Calculated properties

ZnS (space group #62)
functional: DFT (r2SCAN)
calculated band gap: 2.86 eV
measured: ZnS (phase not stated): band gap 3.6 eV (bulk)

Sr2CuO2Br (space group #166)
functional: r2SCAN+rVV10
volume: 21.9 Å³/atom
measured: volume 22.21 Å³/atom (diffraction)

LuMgIn (space group #189)
functional: DFT-PBE
volume: 24.6 Å³/atom

CsTi3Bi5 (space group P6/mmm), (0001) surface
functional: r2SCAN+rVV10
work function: 2.41 eV

W2CO2 (space group #187), (10-10) face
functional: DFT (r2SCAN)
remark: perhaps lowered by a distortion
surface energy: 3.00 J/m2

MoS3 (space group #11)
functional: r2SCAN+rVV10
calculated band gap: 0.40 eV

CrCl2 (space group #12)
functional: HSE06+D3
formation energy: -1.59 eV/atom
measured: CrCl2 (orthorhombic, Pnnm): formation enthalpy -94.5 kcal/mol, or -1.37 eV/atom (298 K)

Pd2CuSb (space group #225)
functional: DFT-PBE
density: 10.19 g/cm³
energy above competing phases: 36 meV/atom
cohesive energy: 3.70 eV/atom
states at Fermi level: 0.40 per eV per atom

MgRhSb (space group #62)
functional: DFT (r2SCAN)
volume: 18.9 Å³/atom

Ag2MgF4 (space group #139)
functional: DFT (r2SCAN)
density-of-states mass of the electrons: 0.50 mₑ
electron mass in the lightest direction: 0.47 mₑ
electron mass in the heaviest direction: 0.52 mₑ
electrons' distance to the next band at their edge: 4.32 eV
density-of-states mass of the holes: 20.91 mₑ
hole mass in the lightest direction: 5.33 mₑ

LiBa2P (space group #194), (0001) face
functional: RPBE
adsorption energy of N by RPBE: -1.19 eV

LaRu2Ge2 (space group #139)
functional: DFT (r2SCAN)
formation energy: -0.74 eV/atom

TmAgPo2 (space group #113), vacancy on the Po sublattice (V_Po)
functional: r2SCAN+rVV10, against HSE06's band edges
remark: 4f levels left out
distance of the deepest defect level from a band edge: 0.21 eV
defect's donor level, below the conduction-band bottom: 0.76 eV
defect's acceptor level, above the valence-band top: 0.89 eV

Ac2BiTe (space group #166)
functional: DFT (r2SCAN)
magnetic moment: 0.00 μB/atom

AgAlGeSe4 (space group #82)
functional: r2SCAN+rVV10
magnetic moment: 0.00 μB/atom

LiY2CI2 (space group #164), (0001) face
functional: DFT (r2SCAN)
surface energy: 0.35 J/m2

SnS doped to 10^18 cm⁻³ with sodium, grown at 500 °C in 10^−2.5 bar of hydrogen with the anion chemical potential a fraction 1 of the way from the anion-poor to the anion-rich limit, and subsequently annealed at 275 °C
functional: HSE (33% exact exchange) defect energies in mass action
remark: hydrogen from H2 or its compound with the anion, whichever gives it the lower chemical potential
log10 of the holes per cm³: 19.14
log10 of the compensating charge per cm³: 13.53
supersaturation: -0.384 eV

Ac3Mg2NbO9 (space group #165)
functional: DFT (r2SCAN)
volume: 13.2 Å³/atom

CeZr3 (space group Pm-3m), (111) surface
functional: DFT-PBE
work function: 3.71 eV

O defect in Al11Ga36In1N48 (+1.5% strain)
functional: VASP (PBEsol, Makov-Payne)
(+/−) depth: -0.859 eV
optical ionisation energy: -0.266 eV

Mo3S6I2 (space group P-62m)
functional: DFT (r2SCAN)
electronic permittivity by r2SCAN: 8.11

BaYPb (space group #62), (101) face
functional: DFT-PBE
work function: 2.31 eV

Ba3CaPo2S3 (space group #193)
functional: DFT (r2SCAN)
volume: 33.3 Å³/atom

HO–Si(O)(O)–Si–NH2 dimers at −0.5% strain
functional: VASP (PBE, half hole)
Si 2p shift of the left atom: 2.89 eV
Si 2p shift of the right atom: 0.88 eV